First-principles data

According to PBE0, BaB6 in Pm-3m has a volume per atom of 11 Å³ per atom. As measured, it has a volume of 11.11 Å³/atom (diffraction).

At the r2SCAN0 level, InF₃ in R3̄c shows a volume per atom of 15 Å³ per atom. Measurements on it find a volume of 15.19 Å³/atom (diffraction).

According to r2SCAN+D4, triclinic CuWO4 in P-1 has a volume per atom of 11 Å³ per atom. When it is measured, the volume is 11.10 Å³/atom (diffraction).

At the GGA-PBE level, Be in P63/mmc shows a volume per atom of 8 Å³ per atom. Experimentally, it has a volume of 8.11 Å³/atom (diffraction).

According to revPBE+D3, TaBiO₄ in Pnna has a volume per atom of 14 Å³ per atom. Experiment gives it a volume of 13.72 Å³/atom (diffraction).

At the PBE+D3 level, rock-salt VN in Fm3̄m shows a volume per atom of 8 Å³ per atom. When VN (Fm-3m) is measured, the volume is 8.79 Å³/atom (diffraction).

According to optB86b-vdW, B27-TiB has a volume per atom of 11 Å³ per atom. Experimentally, TiB (Pnma) has a volume of 10.67 Å³/atom (diffraction).

According to HSE06+D3, orthorhombic PbCl₂ has a volume per atom of 25 Å³ per atom. In the lab, it shows a volume of 25.91 Å³/atom (diffraction).

According to r2SCAN+D4, B20 PtAl in P213 has a volume per atom of 14 Å³ per atom.

At the r²SCAN level, RbSb in P2₁2₁2₁ shows a volume per atom of 43 Å³ per atom. In the lab, it shows a volume of 42.17 Å³/atom (diffraction).

At the GGA-PBEsol level, SiI4 in Pa-3 shows a volume per atom of 42 Å³ per atom. In experiments on it, the volume is 42.98 Å³/atom (diffraction).

According to rev-vdW-DF2, monoclinic HfO₂ has a volume per atom of 12 Å³ per atom. As measured, it has a volume of 11.53 Å³/atom (diffraction).